{"formula": "Co", "sg": "Fm-3m", "xc": "AM05", "computed band gap Eg [eV]": 0.00, "expt.": "band gap 0 eV (A1, metallic, no gap)"}
{"formula": "SnSi3C4", "sg": "Pmm2", "xc": "GGA-PBEsol", "remark": "without LO-TO splitting", "highest Γ-point phonon frequency [cm^-1]": 842}
{"formula": "Rh2O3(II)-type In₂O₃", "xc": "SevenNet-l3i5+D3(BJ) (machine-learned potential)", "ΔHf [eV/atom]": -1.63, "expt.": "In2O3 (Ia-3): formation enthalpy -920 kJ/mol (298 K)"}
{"formula": "TaVNb₂O₁₀", "sg": "Cm, No. 8", "case": "2.5 GPa", "xc": "r²SCAN", "remark": "doubtful: the cells may differ in a second way, such as a distortion that only some of them made, so their differences needn't come from the stated change", "CBM effective mass [m₀]": 0.72}
{"formula": "Co₃Pb₂", "sg": "R3̄m, No. 166", "xc": "PET-OMat-S (machine-learned potential)", "second-order elastic constant C44 [GPa]": 28.75, "Hill-averaged Poisson ratio": 0.328, "longitudinal acoustic velocity (polycrystalline average) [km/s]": 2.970, "transverse sound velocity vt of the polycrystalline aggregate [km/s]": 1.501, "Debye temperature ΘD from the average sound velocity [K]": 194.7}
{"formula": "alpha-Ga₂O₃", "case": "-1% biaxial strain parallel to (0001)", "xc": "GFN1-xTB (tight binding)", "lowest optical phonon frequency at Γ (imaginary shown as negative) [cm^-1]": 81.30}
{"formula": "CaC2", "sg": "I4/mmm", "xc": "PET-OMat-S (machine-learned potential)", "mean atomic volume [Å³/atom]": 16.1, "expt.": "CaC2 (P-1): volume 16.32 Å³/atom (diffraction)"}
{"formula": "YSc₂Ga₂N₅", "sg": "R3̄m, No. 166", "xc": "GGA-PBE", "hole effective mass (harmonic mean over directions) [m₀]": 0.629}